Computed values

[GFN1-xTB (tight binding)] tetragonal ordered InP0.5As0.5 (P4/mmm) (remark: without LO-TO splitting): highest zone-center phonon = 271 cm⁻¹
[rSCAN] rhombohedral Cr3S4 (R-3), 2 GPa: density of states within about 0.4 eV of the Fermi level = 0.623 states/eV per atom
[rSCAN] trigonal ordered VSe0.25Te1.75 (P3m1): density of states within about 0.4 eV of the Fermi level = 0.306 states/eV per atom, spin polarisation near the Fermi level = 37.90 %, largest spin moment on one atom = 1.275 μB
[r2SCAN] rhombohedral TaCo3 (R-3m): density = 12.73 g/cm³, mean distance to the nearest neighbour = 2.466 Å, lattice constant a = 5.109 Å, lattice constant c = 18.59 Å, mean distance from the Ta site to its 12 nearest neighbours = 2.564 Å; vs experiment: a = 5.186, c = 18.87 Å (diffraction); TaCo3 (α, Cu3Au type, Pm-3m): density 12.25 g/cm³ (X-ray density, metastable phase, X-ray diffraction)